DFT results

compound & symmetry & system & functional & remark & result & measured \\
\hline
iridium nickel germanide (IrNiGe$_{2}$) & Pmc2$_{1}$, #26 & - & HSE06 & - & computed bandgap 0.0 eV & - \\
lithium rhodium oxide (Li$_{3}$RhO$_{4}$) & Cmmm, #65 & +2% (010) biaxial strain & revPBE0 & - & highest zone-center phonon frequency of the computed cell 717.0 cm^-1; largest local spin magnetic moment μ$_{spin}$ 0.999 Bohr magnetons; E(ε) − E(0) 3.255 meV atom⁻¹; mean in-plane stress σ$_{∥}$ (positive = tensile) 2.825 GPa & - \\
rhenium germanide (ReGe) & P2$_{1}$3, #198 & - & r2SCAN & - & formation enthalpy 0.2 eV atom⁻¹ & - \\
Ca-Mg-Sn compound CaMgSn & P4/nmm, #129 & - & r2SCAN+SOC & - & mean atomic volume 27 Å3/atom & CaMgSn (Pnma): volume = 26.68 Å³/atom (diffraction) \\
RbTlBa2Cl6 & R3 & - & DD-RSH-CAM+SOC & - & computed lowest direct bandgap 7.115 eV & - \\
chromium iron scandium nitride (CrFe$_{2}$ScN) & P4/mmm, #123 & - & r2SCAN & - & mean atomic volume 12 Å3/atom & - \\
SrCaAu2Ga2 & P-3m1 & +1.5% uniaxial strain along [1-100], other dimensions held & PBEsol & - & lowest zone-center optical phonon frequency (negative if imaginary) 55.54 cm^-1 & - \\
Au-Pd-In compound AuPd$_{2}$In & P4/mmm, #123 & - & MS0 & - & mean atomic volume 16 Å3/atom & - \\
sodium gold selenide (Na$_{3}$AuSe$_{2}$) & R$\bar{3}$c, #167 & keeping the Na$_{3}$AuS$_{2}$ lattice & r2SCAN & - & lowest zone-center optical phonon frequency (negative if imaginary) 50.36 cm^-1; direction-averaged optical dielectric constant 4.715; orientationally averaged refractive index in the long-wavelength limit 2.171; optical anisotropy Δn (n$_{e}$ − n$_{o}$) 0.542 & - \\
scandium nickel silicide (ScNi$_{2}$Si$_{2}$) & I4/mmm, #139 & - & SevenNet-0 (machine-learned potential) & without LO-TO splitting & ω$_{max}$(Γ) 480 cm^-1 & - \\
anatase-type TaNO & - & (001)-plane biaxial strain: +1.5%, cell clamped out of plane & r2SCAN & doubtful: two programs disagree under PBEsol & optical anisotropy Δn (n$_{e}$ − n$_{o}$) -0.054 & - \\
Na2AgAsO4 & I-4 & - & BEEF-vdW & - & hole eff. mass (directional harmonic avg.) 2.552 mₑ & - \\
lanthanum bismuth aluminum oxide (LaBiAl$_{2}$O$_{6}$) & R3, #146 & - & LDA & - & formation enthalpy -3.2 eV atom⁻¹ & - \\
fluorite-type SrCl$_{2}$ & Fm$\bar{3}$m, #225 & -2.4% (111) biaxial strain & WC & - & computed lowest direct bandgap 5.428 eV & unstrained SrCl2 (Fm-3m): band gap = 7.5 eV \\
OSSb2Se & P1 & - & LDA & without LO-TO splitting & ω$_{max}$(Γ) 607 cm^-1 & - \\
Ga$_{2}$Al$_{5}$As$_{2}$Sb$_{5}$ & R3m, #160 & +2.4% strain applied along the [0001] axis & HSE06 & - & computed bandgap 0.9 eV & - \\